GaAl2P3 (Imm2), at a pressure of 8 GPa by r2SCAN → atomic volume 19 Å³/atom
HgZn3SeTe3 (Pmm2) by r2SCAN → effective mass of electrons 0.08 m_e
Li2TeIBr5 (Cm), -1% [100] uniaxial strain by HSE06+D3 → atomic volume 30 Å³/atom
Si2Ge3C (Imm2), +2.25% shear strain between [010] and [100] by r2SCAN → softest optical mode frequency at q = 0 (negative if unstable) 106.3 cm⁻¹
L11 silver antimony telluride by LDA → theoretical electronic band gap 0.0 eV; vs expt.: AgSbTe2 (rocksalt, Fm-3m): band gap = 0.01 eV
Be2Hg4TeSe5 (Cm), -4.5% isotropic strain within the (001) plane by PBEsol → atomic volume 24 Å³/atom
Rb4Sr4AsPBi2 (I4mm) by HSEsol → theoretical electronic band gap 1.3 eV
ZnAl2SeTe3 (P1), [001] axis strained by -2.25%, remaining dimensions unchanged by r2SCAN (remark: without LO-TO splitting) → highest-frequency Γ mode without LO–TO splitting 354 cm⁻¹
Ag2Au2SnSb (P4mm) by HSE06 → softest optical mode frequency at q = 0 (negative if unstable) 34.39 cm⁻¹
CdHgSeTe (R3m) by PET-OMAD-S (machine-learned potential) → atomic volume 31 Å³/atom
Ag2GeTe2Se (Cmc21) by HSE06 → effective mass of electrons 0.09 m_e
BaRhCu2 (R3m) by PET-MAD-S 1.6 (machine-learned potential) → E_form -0.1 eV/atom
ScPdCuGe2 (I-4m2) by HSE03 → softest optical mode frequency at q = 0 (negative if unstable) 96.44 cm⁻¹
Cs2CaTe2 (Ibam) by HSE06 → theoretical electronic band gap 3.0 eV
SrHfAu2 (P4/mmm), in the unit cell of SrHfPd2 by HSE06 → softest optical mode frequency at q = 0 (negative if unstable) 77.17 cm⁻¹
KRbIn2As2O (Cm) by HSE06 → density 4.530 g/cc, mean NN distance 2.526 Å, cell parameter a 12.99 Å, unit cell dimension b 4.278 Å, lattice parameter c 8.001 Å, lattice parameter β (conventional cell) 121.0 deg
Sn2Si2CGe3 (Amm2), at 8 GPa by PBEsol → atomic volume 19 Å³/atom
CaB2C2 (I4/mcm) by PBEsol (remark: without LO-TO splitting) → highest-frequency Γ mode without LO–TO splitting 1305 cm⁻¹
Cs3RbTeHI (I4mm) by PBEsol → direction-averaged optical dielectric constant 3.682, n_∞ (orientational average) 1.919, signed birefringence (n_ε − n_ω) -0.014
RuZn2Pd (Cmmm) by r²SCAN+rVV10 → electronic density of states near the Fermi level (within about 0.4 eV) 0.790 states/eV per atom
Na2AlGaTe4 (I-42m) by WC → C13 11.27 GPa, C33 77.24 GPa, C44 12.32 GPa, ν_VRH 0.323
strontium pyrotantalate (Cmcm), at a pressure of 20 GPa by r2SCAN → softest optical mode frequency at q = 0 (negative if unstable) -121.8 cm⁻¹, direction-averaged optical dielectric constant 4.318, n_∞ (orientational average) 2.078
Sr2MnSnO6 (I4/m), -1.2% isotropic strain within the (001) plane by AK13 → largest atomic spin magnetic moment 2.889 μB
GeSiS4 (I-4) by optB88-vdW (remark: doubtful: it relaxed to a cell whose proportions differ from the given one's by over 8%) → reciprocal of the direction-averaged inverse hole effective mass 1.171 m_e
Rb2NaAsF6 (Fm-3m) by r2SCAN → static relative permittivity 9
rhombohedral potassium niobate (R3m), -2% isotropic strain within the (11-20) plane by r2SCAN → atomic volume 13 Å³/atom; vs expt.: unstrained KNbO3 (P4mm): volume = 12.98 Å³/atom (diffraction)
MgCdO2 (R3m), at a pressure of 4 GPa by r2SCAN → softest optical mode frequency at q = 0 (negative if unstable) 78.96 cm⁻¹
B2NSb (R3m) by LDA → electronic density of states near the Fermi level (within about 0.2 eV) 0.157 states/eV per atom
Hg2GeTe4 (I-4) by PBEsol → softest optical mode frequency at q = 0 (negative if unstable) 33.88 cm⁻¹
indium (P6_3/mmc), P63/mmc before relaxation by r2SCAN → atomic volume 26 Å³/atom; vs expt.: In (I4/mmm): volume = 25.49 Å³/atom (diffraction)
InS3 (P1) by HSE06+D3(BJ) → bulk modulus B 23 GPa
SrLaPt2P2 (P-3m1) by HSE06 (remark: doubtful: it includes the strain energy of another functional's geometry) → E_form -1.4 eV/atom